Computed values

Crystal	Space group	Case	Functional	Remark	Result	measured
GeO8Si3	C2/m	biaxially strained by -0.5% in the (001) plane	PBE	-	calculated minimum direct band gap 3.830 eV	-
Ba2O6TiZr	I4/mmm	in the Ba2ZrPbO6 lattice	PBEsol	-	electron band mass 0.67 m₀	-
Se4SnTa	-	2D form	PBEsol	-	density of states within about 0.2 eV of the Fermi energy 0.421 states/eV per atom	-
MoReS4	-	2D form, strained +6% along both in-plane axes	MS2	-	density of states within about 0.2 eV of the Fermi energy 0.514 states/eV per atom	-
Al2LaO6Y	R32	biaxially strained by -0.5% in the (0001) plane	HSE06@PBE	-	calculated Eg 6.64 eV	-
Pb4S3Se	R-3m	under an applied pressure of 1.5 GPa	PET-OMat-S (machine-learned potential)	-	atomic volume 27.0 Å^3/atom	-
gamma-copper monobromide	F-43m	biaxially strained by -1% in the (111) plane	r2SCAN	without LO-TO splitting	ω_max(Γ) 139 cm-1	unstrained CuBr (F-43m): highest zone-centre phonon = 138 cm⁻¹ (single crystal, 80 K, Raman)
CFKO3Sr	P-6m2	biaxially strained by -2% in the (0001) plane	PBEsol	-	atomic volume 15.3 Å^3/atom	unstrained CFKO3Sr (P-6m2): volume = 16.07 Å³/atom (293 K, diffraction)
MgSe2Zn	P-4m2	biaxially strained by -0.5% in the (100) plane	PBE	-	lowest Γ-point phonon frequency excluding acoustic modes (imaginary reported as negative) 70.10 cm-1	-
As4Ge3	I-43d	-	PBEsol	-	atomic volume 22.1 Å^3/atom	-
LaNbO8TaY	P2	-	MS2	-	electron band mass 2.29 m₀	-
Si4TiZr	Amm2	under an applied pressure of 4 GPa	PBEsol	-	lattice parameter a 3.584 Å; lattice parameter b 3.567 Å; unit-cell edge length c 13.82 Å; density 4.726 g/cm³; mean nearest-neighbour distance 2.510 Å; shortest Zr–neighbor distance in the first coordination shell 2.646 Å	-